We ran DFT-PBEsol on CsCl-type rubidium iodide (Pm-3m, cubic) and found that its cell length a is 4.356 Å, its D_calc is 4.267 g/cc, its mean NN distance is 3.772 Å and its average distance from Rb to its 8 nearest neighbors is 3.772 Å. Experimentally, RbI (rock salt, Fm-3m) has a density of 3.551 g/cm³ (single crystal, 295 K, X-ray).
When hafnium zirconium titanium nitride (Hf2ZrTiN4) (P4mm, tetragonal) is calculated with DFT-r2SCAN, the cell length a is 3.174 Å, the unit cell dimension c is 8.962 Å, the D_calc is 10.15 g/cc and the mean NN distance is 2.192 Å.
We ran DFT-PBEsol on AlB2-type hafnium diboride and found that its cell length a is 3.127 Å, its unit cell dimension c is 3.448 Å, its D_calc is 11.38 g/cc, its mean NN distance is 2.036 Å, its shortest B–neighbor distance in the first coordination shell is 1.805 Å and its longest B bond length in the first coordination shell is 1.805 Å. In the lab, it shows a = 3.142, c = 3.477 Å (AlB2 type) and a density of 11.2 g/cm³ (hexagonal, theoretical density).
When dicalcium nitride (R-3m, rhombohedral) (+0.75% (0001) biaxial strain) is calculated with DFT-PBEsol, the cell length a is 3.584 Å, the unit cell dimension c is 19.00 Å, the D_calc is 2.219 g/cc, the mean NN distance is 2.411 Å, the shortest Ca–neighbor distance in the first coordination shell is 2.411 Å and the longest Ca bond length in the first coordination shell is 2.411 Å. In experiments on unstrained Ca2N (anti-CdCl2 type, R-3m), a = 3.638 Å.
We ran DFT-PBEsol on chalcopyrite lithium gallium telluride and found that its cell length a is 6.319 Å, its unit cell dimension c is 11.77 Å, its D_calc is 4.693 g/cc and its mean NN distance is 2.649 Å. In the lab, it shows a = 6.338, c = 11.701 Å (chalcopyrite, 300 K, powder XRD).
When CdO (Fm-3m) (at 4 GPa) is calculated with DFT-PBEsol, the cell length a is 4.667 Å, the D_calc is 8.391 g/cc, the mean NN distance is 2.333 Å, the shortest Cd–neighbor distance in the first coordination shell is 2.333 Å, the longest Cd bond length in the first coordination shell is 2.333 Å and the volume change is -2.537 %. In experiments on CdO (Fm-3m) at ambient pressure, the density is 8.15 g/cm³ (293 K, crystalline). In experiments on CdO (NaCl structure, Fm-3m) at ambient pressure, a = 4.694 Å (298 K).
We ran DFT-PBEsol on lanthanum nickel carbide (Amm2, orthorhombic) and found that its cell length a is 3.951 Å, its lattice parameter b is 4.525 Å, its unit cell dimension c is 6.034 Å, its D_calc is 6.822 g/cc and its mean NN distance is 1.862 Å. As measured, it has a = 3.96, b = 4.564, c = 6.203 Å (orthorhombic Amm2, powder XRD, on the paper's own axes).
We ran DFT-r2SCAN on hcp cadmium (external pressure of 3 GPa) and found that its cell length a is 2.933 Å, its unit cell dimension c is 5.610 Å, its D_calc is 8.935 g/cc, its mean NN distance is 2.933 Å, its shortest Cd–neighbor distance in the first coordination shell is 2.933 Å and its longest Cd bond length in the first coordination shell is 3.276 Å. In the lab, Cd (distorted hcp, P63/mmc) at ambient pressure shows a density of 8.64 g/cm³. In the lab, Cd (hcp, P63/mmc) at ambient pressure shows a = 3, c = 5.6 Å (298 K).
We ran DFT-PBEsol on intermetallic NiAgCu2 (P4/mmm, tetragonal) and found that its cell length a is 3.720 Å, its unit cell dimension c is 3.584 Å, its D_calc is 9.835 g/cc and its mean NN distance is 2.583 Å.
We ran DFT-PBEsol on β-tin (+4.5% (001) biaxial strain) and found that its cell length a is 6.087 Å, its unit cell dimension c is 3.082 Å, its D_calc is 6.904 g/cc, its mean NN distance is 3.082 Å, its shortest Sn–neighbor distance in the first coordination shell is 3.082 Å and its longest Sn bond length in the first coordination shell is 3.140 Å. Measurements on unstrained Sn (body-centred tetragonal, I41/amd) find a = 5.83 Å (298 K). Measurements on unstrained Sn (β, white, I41/amd) find a density of 7298 kg/m³ (298 K).
When YScIn2N4 (P4mm) is calculated with DFT-r2SCAN, the cell length a is 3.339 Å, the unit cell dimension c is 9.278 Å, the D_calc is 6.733 g/cc and the mean NN distance is 2.271 Å.
When cubic boron arsenide is calculated with DFT-PBEsol, the cell length a is 4.778 Å, the D_calc is 5.221 g/cc and the mean NN distance is 2.069 Å. In experiments on it, a = 4.777 Å and the density is 5.22 g/cm³.
We ran DFT-PBEsol on α-quartz silica (+1.2% (0001) biaxial strain) and found that its cell length a is 5.018 Å, its unit cell dimension c is 5.445 Å, its D_calc is 2.521 g/cc, its mean NN distance is 1.621 Å, its shortest Si–neighbor distance in the first coordination shell is 1.621 Å and its longest Si bond length in the first coordination shell is 1.624 Å. Experiment gives unstrained SiO2 (alpha quartz, P3121) a = 4.913, c = 5.405 Å (298 K, X-ray powder diffraction). Experiment gives unstrained SiO2 (β-quartz (low-temperature, trigonal), P3121) a density of 2.65 g/cm³ (298 K).
When gallium aluminum phosphide (GaAlP2) (P3m1, trigonal) (-1% (0001) biaxial strain) is calculated with DFT-PBEsol, the cell length a is 3.808 Å, the unit cell dimension c is 6.363 Å, the D_calc is 3.296 g/cc, the mean NN distance is 2.345 Å, the shortest Al–neighbor distance in the first coordination shell is 2.344 Å and the longest Al bond length in the first coordination shell is 2.373 Å.
We ran DFT-PBEsol on WC-type niobium nitride (external pressure of 1.5 GPa) and found that its cell length a is 2.930 Å, its unit cell dimension c is 2.853 Å, its D_calc is 8.368 g/cc, its mean NN distance is 2.213 Å, its shortest Nb–neighbor distance in the first coordination shell is 2.213 Å and its longest Nb bond length in the first coordination shell is 2.213 Å. Experiment gives NbN (WC type, P-6m2) at ambient pressure a = 2.95, c = 2.772 Å (N-deficient, NbN0.80-NbN0.90). Experiment gives NbN (δ, cubic, B1 (rock-salt), Fm-3m) at ambient pressure a density of 8.47 g/cm³ (calculated from X-ray lattice constants).
We ran DFT-PBEsol on mercury zinc sulfide (HgZnS2) (P3m1, trigonal) and found that its cell length a is 3.943 Å, its unit cell dimension c is 6.574 Å, its D_calc is 6.192 g/cc and its mean NN distance is 2.375 Å.